Task: estimate the r²SCAN result for Ba2 Bi2 Mg1 (space group Cmc21, no. 36) (under uniaxial strain of -1.6% in the [010] direction).
Answer: V/N 40.2 Å³/atom

Task: estimate the SevenNet-l3i5 (machine-learned potential) result for Cd2 Mg1 S5 Sn2 (space group R-3m, no. 166) (remark: without LO-TO splitting).
Answer: maximum zone-center phonon frequency (no LO-TO splitting) 263 cm^-1

Task: estimate the r²SCAN result for Hf2 In1 V1 (space group P4/mmm, no. 123).
Answer: E_f -0.12 eV per atom

Task: estimate the LAK result for Ta1 Zr5 (space group P-62m, no. 189).
Answer: average DOS within approximately ±0.2 eV of the Fermi level 1.133 states/eV per atom

Q: What does PBEsol+DMFT give for Co3 Ni1 (space group P63/mmc, no. 194) (8 GPa)?
A: The long-time d-shell moment in the paramagnet (maximum over sites) is 0.794 μB, the largest unscreened (instantaneous) d-shell local moment is 1.601 μB and the quasiparticle mass enhancement is 2.239.

Task: estimate the PBEsol result for AgIn5 (space group I4/mcm) (at 2 GPa).
Answer: V/N 23.4 Å³/atom

Q: What does PBEsol+SOC give for Al1 Fe2 Ti1 (space group P4/mmm, no. 123)?
A: The magnetic moment per atom is 0.17 μB per atom.
Experiment gives Al1 Fe2 Ti1 (phase not stated) a saturation moment per atom of 0.0275 μB (4.2 K).

Q: What does PBEsol give for Ni1 Pt2 Ta1 (space group I-4m2, no. 119)?
A: The bulk modulus B_0 is 277 GPa.

Task: estimate the PBEsol result for Cd5Hg3S8 (space group P3m1) (P3m1 order with 38% unlike pairs).
Answer: E_f -0.48 eV per atom

Task: estimate the PET-OMat-S (machine-learned potential) result for B4 Ta3 (space group Immm, no. 71) (under uniaxial strain of +0.75% in the [001] direction).
Answer: V/N 10.5 Å³/atom
Experimentally, unstrained B4 Ta3 (Immm) has a volume of 10.30 Å³/atom (diffraction).

Task: estimate the rMS-RPBEl result for β-Be3N2 (under biaxial strain of -1.5% in the (0001) plane).
Answer: computed band gap 3.51 eV
In experiments on Be3N2 (Ia-3), the band gap is 3.8 eV (film, ellipsometry).

Task: estimate the HSE06+D3(BJ) result for Mo1 Re1 S2 Te2 (space group Cm, no. 8).
Answer: average DOS within approximately ±0.4 eV of the Fermi level 0.160 states/eV per atom

Q: What does EAM (force field) give for Ag6 Cu1 (space group R-3m, no. 166) (10 GPa)?
A: The V/N is 15.4 Å³/atom.

Task: estimate the PET-OMAD-S (machine-learned potential) result for BAl4AsSb4 (space group Imm2).
Answer: polycrystalline shear modulus in the Voigt-Reuss-Hill approximation 30.37 GPa, isotropic Young's modulus in the Voigt–Reuss–Hill (VRH) scheme 77.45 GPa, Poisson's ratio ν_H in the Hill approximation 0.275, empirical-model Hv 4.586 GPa, longitudinal acoustic velocity (polycrystalline average) 4.688 km s⁻¹ and transverse wave speed c_T in a polycrystalline solid 2.611 km s⁻¹

Q: What does B3LYP give for Cr1 N2 (space group P63/mmc, no. 194)?
A: The computed band gap is 1.16 eV.

Task: estimate the DSH result for β-tetrathiafulvalene (C6H4S4) (3 GPa).
Answer: computed minimum direct energy gap 3.090 eV

Task: estimate the PET-OMat-S (machine-learned potential) result for B2 Co1 Mn1 (space group Pmc21, no. 26) (8 GPa).
Answer: V/N 7.8 Å³/atom

Task: estimate the r²SCAN result for Bi1 In2 Pd4 Sb1 Zr4 (space group I-4, no. 82) (under biaxial strain of +1% in the (001) plane).
Answer: E_strain 2.489 meV atom⁻¹ and avg. in-plane stress (+ = tension) 1.826 GPa

Task: estimate the r²SCAN result for SrBa3Ti4O12 (space group Amm2).
Answer: V/N 12.7 Å³/atom

Q: What does AM05 give for Cd2 Mg1 Se4 Zn1 (space group P-42m, no. 111)?
A: The bulk modulus B_0 is 52 GPa.

Task: estimate the r²SCAN result for Ta7V (space group Pmmm) (+0.8% biaxial strain in the (100) plane).
Answer: average DOS within approximately ±0.2 eV of the Fermi level 1.324 states/eV per atom, E_strain 1.685 meV atom⁻¹ and avg. in-plane stress (+ = tension) 1.964 GPa

Q: What does HSE06 give for Fe6InGe (space group P4/mmm) (remark: doubtful: it relaxed to a cell whose proportions differ from the given one's by over 8%)?
A: The average DOS within approximately ±0.2 eV of the Fermi level is 0.347 states/eV per atom, the DOS spin polarization near E_F is -24.60 % and the max. atomic spin moment m_s is 3.075 μB.

Task: estimate the SCAN result for B1 Mg2 Pt4 (space group Cmmm, no. 65) (6 GPa).
Answer: average DOS within approximately ±0.2 eV of the Fermi level 0.289 states/eV per atom

Task: estimate the PET-MAD-S 1.6 (machine-learned potential) result for Ta3W13 (space group Amm2) (+2% uniaxial strain along [010]).
Answer: E_strain 5.823 meV atom⁻¹ and uniaxial stress (tension positive) 5.645 GPa

Task: estimate the MACE-MPA-0+D3(BJ) (machine-learned potential) result for B2O3-I.
Answer: E_f -2.56 eV per atom
In the lab, it shows a formation enthalpy of -1273.5 kJ/mol (hexagonal, 298 K).

Task: estimate the SevenNet-0 (machine-learned potential) result for Rb2ZnF2I2 (space group I4/mmm).
Answer: lowest q = 0 optical phonon frequency ν_opt (minus sign if imaginary) -187.8 cm^-1

Q: What does LDA give for Co2 Cu3 Ni1 Sn2 (space group Pm, no. 6) (under uniaxial strain of +1% in the [001] direction)?
A: The magnetic moment per atom is 0.20 μB per atom.

Q: What does PET-OMAD-S (machine-learned potential) give for tetrabasic lead sulfate (Pb5SO8) (under biaxial strain of +1% in the (001) plane)?
A: The V/N is 17.9 Å³/atom.
Experiment gives unstrained Pb5SO8 (P21/c) a volume of 17.52 Å³/atom (diffraction).

Task: estimate the GW (G₀W₀@r2SCAN) result for C10H4Cl2N2S (space group P-1, no. 2) (6 GPa).
Answer: computed band gap 2.48 eV

Task: estimate the SevenNet-l3i5 (machine-learned potential) result for Ba2 Mg2 O1 Sb2 (space group I4/mmm, no. 139).
Answer: lowest q = 0 optical phonon frequency ν_opt (minus sign if imaginary) -120.9 cm^-1

Q: What does PBEsol+DMFT give for Cr1 N1 V2 Zn1 (space group P4/mmm, no. 123) (in the CrFe2ZnN lattice)?
A: The long-time d-shell moment in the paramagnet (maximum over sites) is 0.593 μB, the largest unscreened (instantaneous) d-shell local moment is 2.060 μB and the quasiparticle mass enhancement is 1.445.

Q: What does HSE06 give for BaCa5O6 (space group C2/m)?
A: The V/N is 15.1 Å³/atom.